PET-MAD-S 1.6 (machine-learned potential) predicts that ilmenite CdTiO3 [R-3] has an average volume per atom of 12 Å^3/atom. In the lab, CdTiO3 (R-3) shows a volume of 11.85 Å³/atom (diffraction).

DFT (PBEsol) gives Au2Na [Fd-3m] (-0.75% uniaxial strain along [110]) a density of states within about 0.2 eV of the Fermi energy of 0.227 states/eV per atom, a strain energy per atom of 0.234 meV per atom and a uniaxial stress (tension positive) of -0.768 GPa.

MACE-MPA-0+D3(BJ) (machine-learned potential) predicts that ordered Cd₀.₅Zn₀.₅O [No. 156] ((0001) in-plane biaxial strain of +2%, no out-of-plane cell relaxation) has a minimum optical phonon frequency ω_min at the Γ point (imaginary modes negative) of 69.76 1/cm.

r2SCAN meta-GGA predicts that a sheet of P has an IP of 5.2 eV.